* C34H44 [P-1]: HSE06+D3 theoretical direct gap E$_{g}$,dir 2.188 eV
* fergusonite GdNbO$_{4}$, (001) plane strained biaxially by +3%: DD-PBE0 net spin moment 1.17 μ_B/atom
* SC16 GaAs [Pa-3], +1.6% biaxial strain in the (001) plane: r2SCANh atomic volume 21.4 Å^3/atom [experimental value: unstrained GaAs (F-43m): volume = 22.59 Å³/atom (diffraction)]
* monoclinic Ge4 Pd3 Pt1 [Pm, No. 6]: DFT-PBEsol heat of formation -0.52 eV atom⁻¹
* Cd3MnS3Se [Amm2]: MS1 net spin moment 0.62 μ_B/atom
* tetragonal Cd1 V8 [I4/mmm, No. 139]: DFT-r2SCAN mass density 6.806 g/cm^3, ⟨d$_{NN}$⟩ 2.521 Å, unit-cell parameter a 9.072 Å, lattice constant c 3.083 Å, average Cd-site bond length (14 nearest neighbors) 2.894 Å
* monoclinic Ga2 Ti5 [C2/m, No. 12]: DFT-PBEsol electronic density of states near the Fermi level (within about 0.2 eV) 0.989 states/eV per atom
* Bi1 Ge1 Sc1 Te4, two-dimensional crystal: DFT-r2SCAN (remark: doubtful) valence band maximum below the vacuum level 6.01 eV
* trigonal Ag2 Ca1 S2 [P-3m1, No. 164], at p = 10 GPa: GW (G0W0@HSE06) energy at which optical absorption first reaches 10 per micrometre 3.934 eV, R at 589 nm 20.62 %, RI at 589 nm 2.664, k (589 nm) 0.001, RI at 193 nm 2.658, k (193 nm) 1.666
* RbSeO2F [P21/m]: DFT-PBEsol (remark: doubtful) hole effective mass (harmonic mean over directions) 3.613 m₀
* hexagonal C1 Ge1 Zr2 [P6$_{3}$/mmc, No. 194], at the lattice parameters of Zr$_{2}$PbC: DFT-r2SCAN ⟨d$_{NN}$⟩ 2.548 Å, average Ge-site bond length (12 nearest neighbors) 3.260 Å
* gamma-Ni$_{2}$SiO$_{4}$, at p = 20 GPa: DFT-r2SCAN average electron effective mass 1.43 m₀
* SrCaSe4 [P4/nbm]: DFT-PBEsol elastic stiffness c13 24.54 GPa, elastic stiffness c33 82.00 GPa, elastic stiffness c44 28.10 GPa, median photon energy of the optical transitions 4.151 eV, Hill-averaged Poisson ratio 0.256, longitudinal wave velocity of the polycrystalline aggregate 4.252 km s⁻¹
* Al6Se3S2 [R-3m], on the lattice of In6Se3S2: DFT-r2SCAN electronic density of states near the Fermi level (within about 0.4 eV) 0.187 states/eV per atom
* Sc4In2GaN7 [I4mm]: revTPSS (remark: doubtful: it includes the strain energy of another functional's geometry) heat of formation -1.06 eV atom⁻¹
* orthorhombic Na1 O3 Sb1 [Cmcm, No. 63], uniaxial [010] strain of -2%: DFT-r2SCAN maximum first-shell Sb–neighbour separation r$_{max}$ 1.985 Å, strain averaged over the two transverse directions 0.403 %
* CaB2O4 [I4/m]: MACE-MPA-0 (machine-learned potential) (remark: without LO-TO splitting) highest optical phonon frequency at Γ 1089 cm-1
* orthorhombic Ag2 Hg1 S2 Se2 Sn1 [Amm2, No. 38]: DFT-r2SCAN ΔE vs. Fmm2 order 0.809 meV atom⁻¹
* trigonal N1 O2 Tl1 [P3$_{1}$21, No. 152], (0001) plane strained biaxially by -1.2%: DFT-PBEsol average electron effective mass 0.94 m₀
* hexagonal Ag2 B1 [P6$_{3}$/mmc, No. 194]: r2SCAN-L electronic density of states near the Fermi level (within about 0.2 eV) 0.381 states/eV per atom
* CsCuC2 [P4/mmm]: MGGAC theoretical direct gap E$_{g}$,dir 2.000 eV
* CsTcF6 [R-3m], -1.5% biaxial strain in the (0001) plane: DFT-r2SCAN strain energy E$_{s}$ 0.951 meV atom⁻¹, mean in-plane stress σ$_{∥}$ (positive = tensile) -0.418 GPa
* trigonal Hg7 Mg1 S4 Se4 [P3m1, No. 156]: PET-OMat-S (machine-learned potential) elastic stiffness c44 13.39 GPa, Hill-averaged Poisson ratio 0.348, longitudinal wave velocity of the polycrystalline aggregate 3.070 km s⁻¹, aggregate shear-wave velocity V$_{S}$ 1.482 km s⁻¹, θ$_{D}$^el 162.6 K
* orthorhombic O4 Si1 Sn1 [Cmmm, No. 65]: DFT (LDA) Voigt–Reuss–Hill shear modulus 133.7 GPa, aggregate Young's modulus Y (VRH) 342.7 GPa, Hill-averaged Poisson ratio 0.282, longitudinal wave velocity of the polycrystalline aggregate 8.589 km s⁻¹, aggregate shear-wave velocity V$_{S}$ 4.736 km s⁻¹